DFT results

[r2SCAN] Ta2B (R3m): mean atomic volume = 14.0 Å^3/atom [experiment: Ta2B (I4/mcm): volume 13.56 Å³/atom (diffraction)]
[rev-vdW-DF2] Hf₃ScN₂S₂ (P3m1): mean atomic volume = 14.1 Å^3/atom
[r2SCAN] MgCa₃Te₄ (P4̄3m): mean atomic volume = 41.6 Å^3/atom
[HSE06] PdPtAgAl (I4/mmm): mean atomic volume = 15.2 Å^3/atom